Simulation summary

1. rock-salt HfC [Fm-3m], +1% biaxial strain in the (110) plane, other dimensions held: PBE DOS within ~0.2 eV of EF 0.142 states/eV per atom, direction-averaged ωp 3.518 eV, mean ρ0 × λ over crystal directions 27.86 10⁻¹⁶ Ω m², strain energy 4.528 meV atom⁻¹, ⟨σ∥⟩ (tension positive) 5.745 GPa
2. Ti2MoCN2 [I4mm]: PBEsol DOS within ~0.2 eV of EF 0.421 states/eV per atom, shear modulus (VRH average) 161.1 GPa, isotropic Young's modulus in the Voigt–Reuss–Hill (VRH) scheme 410.7 GPa, stiffness matrix element C11 512.9 GPa, stiffness matrix element C12 302.7 GPa, stiffness matrix element C13 135.3 GPa
3. PtAu [No. 166]: r²SCAN DOS within ~0.2 eV of EF 0.519 states/eV per atom, mean Fermi speed 7.109 10⁵ m/s, direction-averaged ωp 7.081 eV, ħω_p,ab 7.346 eV, c-axis unscreened plasma energy 6.518 eV, mean ρ0 × λ over crystal directions 8.220 10⁻¹⁶ Ω m²
4. TiZr₂N₃ [No. 164]: PBE DOS within ~0.2 eV of EF 0.342 states/eV per atom
5. AuCuAl₂ [No. 156]: PBE (remark: doubtful) DOS within ~0.2 eV of EF 0.272 states/eV per atom
6. Ga₂BAs₂Sb [No. 119]: LDA (remark: doubtful) DOS within ~0.2 eV of EF 0.052 states/eV per atom
7. SnS [P42/mmc]: PBEsol DOS within ~0.2 eV of EF 0.501 states/eV per atom, mean Fermi speed 4.939 10⁵ m/s
8. rock-salt HfN [Fm-3m]: PW91 DOS within ~0.2 eV of EF 0.304 states/eV per atom, mean Fermi speed 10.89 10⁵ m/s, direction-averaged ωp 9.290 eV, mean ρ0 × λ over crystal directions 6.501 10⁻¹⁶ Ω m² [experiment: HfN (Fm-3m): plasma energy 8.09 eV (film, 295 K, Drude-Lorentz fit to published optical spectra)]
9. TaN [No. 194]: PBE DOS within ~0.2 eV of EF 0.170 states/eV per atom, mean Fermi speed 4.077 10⁵ m/s
10. Hf2CN [P4/mmm]: PBEsol DOS within ~0.2 eV of EF 0.216 states/eV per atom, mean Fermi speed 9.120 10⁵ m/s, shear modulus (VRH average) 207.7 GPa, isotropic Young's modulus in the Voigt–Reuss–Hill (VRH) scheme 497.8 GPa, stiffness matrix element C11 542.9 GPa, stiffness matrix element C12 174.2 GPa
11. TiNb₂C₃ [No. 164]: r²SCAN DOS within ~0.2 eV of EF 0.324 states/eV per atom, shear modulus (VRH average) 209.4 GPa, isotropic Young's modulus in the Voigt–Reuss–Hill (VRH) scheme 507.7 GPa, stiffness matrix element C11 570.3 GPa, stiffness matrix element C12 146.6 GPa, stiffness matrix element C13 168.2 GPa
12. YAu₂Sn [No. 225]: LDA DOS within ~0.2 eV of EF 0.307 states/eV per atom, mean Fermi speed 10.63 10⁵ m/s
13. 3R-CaSi₂ [No. 166]: r²SCAN DOS within ~0.2 eV of EF 0.190 states/eV per atom, mean Fermi speed 4.012 10⁵ m/s, direction-averaged ωp 2.069 eV, c-axis unscreened plasma energy 2.497 eV, mean ρ0 × λ over crystal directions 49.86 10⁻¹⁶ Ω m², product of resistivity and electron mean free path in the ab plane 50.76 10⁻¹⁶ Ω m²
14. CuZnN [No. 216]: r²SCAN DOS within ~0.2 eV of EF 0.121 states/eV per atom
15. CuAu-type NaBi: WC (remark: doubtful: the k-mesh, or the interpolation on it, may be too coarse) DOS within ~0.2 eV of EF 0.385 states/eV per atom
16. InBP2 [P3m1], on the lattice of GaBP2: PBEsol DOS within ~0.2 eV of EF 0.200 states/eV per atom, mean Fermi speed 3.779 10⁵ m/s
17. ZrTi₃N₂ [No. 38]: r²SCAN DOS within ~0.2 eV of EF 0.455 states/eV per atom, shear modulus (VRH average) 117.4 GPa, isotropic Young's modulus in the Voigt–Reuss–Hill (VRH) scheme 295.7 GPa, direction-averaged ωp 3.639 eV, mean ρ0 × λ over crystal directions 14.32 10⁻¹⁶ Ω m², ν (Hill average) 0.259
18. NiAs-type PdTe, -1.2% [0001] uniaxial strain: PBEsol+SOC DOS within ~0.2 eV of EF 0.504 states/eV per atom, mean Fermi speed 5.514 10⁵ m/s
19. CsCl-type RuSi [No. 221], -1.5% [110] uniaxial strain: PBEsol (remark: doubtful) DOS within ~0.2 eV of EF 0.118 states/eV per atom
20. AgAl₃ [No. 123]: PBE DOS within ~0.2 eV of EF 0.366 states/eV per atom
21. CsCl-type TaMo: PBEsol DOS within ~0.2 eV of EF 0.590 states/eV per atom, direction-averaged ωp 8.182 eV, mean ρ0 × λ over crystal directions 6.651 10⁻¹⁶ Ω m²
22. TaNbMo2 [P2/m]: LDA DOS within ~0.2 eV of EF 0.634 states/eV per atom, mean Fermi speed 6.421 10⁵ m/s
23. ZrTiNb₂N₄ [No. 119]: PBE DOS within ~0.2 eV of EF 0.468 states/eV per atom
24. AlB2-type TiB₂ [No. 191], at 1.5 GPa: r²SCAN DOS within ~0.2 eV of EF 0.128 states/eV per atom, direction-averaged ωp 3.722 eV, ħω_p,ab 3.817 eV, c-axis unscreened plasma energy 3.525 eV, mean ρ0 × λ over crystal directions 22.68 10⁻¹⁶ Ω m², product of resistivity and electron mean free path in the ab plane 20.81 10⁻¹⁶ Ω m²